Computed values

DFT (r2SCAN) gives LaLu3Cr6O24 (lanthanum lutetium chromium oxide) [No. 5] an electronic permittivity of 3.84, a lowest optical vibration at Γ of 35 cm⁻¹ and a highest vibration at Γ, with the longitudinal shift of 1037 cm⁻¹.

hybrid DFT (HSE06) gives Zr6CN [No. 163] a calculated band gap of 0.00 eV.

DFT (r2SCAN) gives NbRe2C2 [R-3m] a net moment of 0.00 μB/atom.

r²SCAN+rVV10 predicts that ZnBe2SeS2 [No. 36] has a shear modulus of 51 GPa and a Young's modulus of 128 GPa.

the study of doping limits (r²SCAN, against HSE06's band edges) gives ZnTeO4 [No. 14] a p-type doping limit above the valence-band top of 1.20 eV and a n-type doping limit below the conduction-band bottom of -0.76 eV.

DFT (r2SCAN) gives the (111) surface of Mo6ZnP (molybdenum zinc phosphide) [No. 200] a work function of 4.03 eV.

r²SCAN+rVV10 gives Sb4Te3 [R-3m] a shear modulus of 22 GPa and a Young's modulus of 54 GPa.

r²SCAN+rVV10 predicts that Ag2ZnSiSe4 [Pc] has a shear modulus of 16 GPa and a Young's modulus of 45 GPa.

DFT (r2SCAN) predicts that LiCa2CeSeS3 [No. 63] has a volume of 22.8 Å³/atom.

DFT (r2SCAN) gives intermetallic V5NiRh2 [No. 115] a calculated band gap of 0.00 eV.

In experiments on SrIBr (Pnma), the optical gap is 5.7 eV (78 K). DFT (r2SCAN) gives SrIBr [No. 164] a calculated least direct gap of 4.71 eV.

DFT (r2SCAN) gives Heusler Ru2MnSi (elements: metals) an energy of the cheapest swap of two unlike atoms of 1.00 eV.

hybrid DFT (HSE06) predicts that CoIrP4 (cobalt iridium phosphide) [No. 4] has a calculated band gap of 1.12 eV.

r²SCAN+rVV10 gives Ca7Cd4Sb4Te5 [No. 164] a net moment of 0.00 μB/atom.

DFT (r2SCAN) predicts that the (31-1) surface of Sc3ZrP4 (scandium zirconium phosphide) [No. 12] has a surface energy of 0.83 J/m2.

DFT (r2SCAN) predicts that CsSc21B24Sb6N6 [P-62m] has a net moment of 0.00 μB/atom.